DFT results

B3LYP run on α′-Ga2S3 (Cc, No. 9) (remark: without LO-TO splitting) finished: highest zone-center phonon frequency = 394 cm⁻¹ [measured: highest zone-centre phonon = 411 cm⁻¹ (powder, infrared spectroscopy)]
DFT-PBEsol run on B2 CsBr (remark: without LO-TO splitting) finished: highest zone-center phonon frequency = 69 cm⁻¹ [measured: highest zone-centre phonon = 76.39 cm⁻¹ (measured phonon dispersion)]
PBE+D3 run on rocksalt NaF (Fm-3m, No. 225) (remark: without LO-TO splitting) finished: highest zone-center phonon frequency = 250 cm⁻¹ [measured: highest zone-centre phonon = 250.5 cm⁻¹]
DFT-PBEsol run on spinel Co3O4 (remark: without LO-TO splitting) finished: highest zone-center phonon frequency = 639 cm⁻¹ [measured: highest zone-centre phonon = 691 cm⁻¹ (spinel, 312 K, A1g, Raman-active modes only)]
HSEsol run on BiAgCs2Br6 (Fm-3m, No. 225) (remark: without LO-TO splitting) finished: highest zone-center phonon frequency = 181 cm⁻¹ [measured: highest zone-centre phonon = 175 cm⁻¹ (single crystal, Raman spectroscopy at 532 nm)]
DFT (LDA) run on cubic Fe3O4 (remark: without LO-TO splitting) finished: highest zone-center phonon frequency = 641 cm⁻¹ [measured: highest zone-centre phonon = 668 cm⁻¹ (inverse spinel, A1g Raman mode, Raman spectroscopy)]
SCAN run on T′-CuNd2O4 (I4/mmm, No. 139) (remark: without LO-TO splitting) finished: highest zone-center phonon frequency = 513 cm⁻¹ [measured: highest zone-centre phonon = 510 cm⁻¹ (single crystal, 300 K, infrared reflectance)]
r2SCAN, harmonic run on xenotime YPO4 (remark: without LO-TO splitting) finished: highest zone-center phonon frequency = 1057 cm⁻¹ [measured: highest zone-centre phonon = 1056 cm⁻¹ (295 K, micro-Raman)]
PET-OMAD, harmonic, on a structure that the potential relaxed and DFT didn't run on AlV2C MAX phase (P6_3/mmc, No. 194) (remark: without LO-TO splitting) finished: highest zone-center phonon frequency = 714 cm⁻¹
LAK run on elpasolite FeNaCs2Cl6 (remark: without LO-TO splitting) finished: highest zone-center phonon frequency = 293 cm⁻¹ [measured: highest zone-centre phonon = 299.7 cm⁻¹ (single crystal, 110 K, polarised Raman scattering)]
DFT-r2SCAN run on kyawthuite (BiSbO4) (remark: without LO-TO splitting) finished: highest zone-center phonon frequency = 774 cm⁻¹ [measured: highest zone-centre phonon = 783 cm⁻¹ (powder, Raman)]
DFT-r2SCAN run on tetragonal BiOCl (P4/nmm) (remark: without LO-TO splitting) finished: highest zone-center phonon frequency = 487 cm⁻¹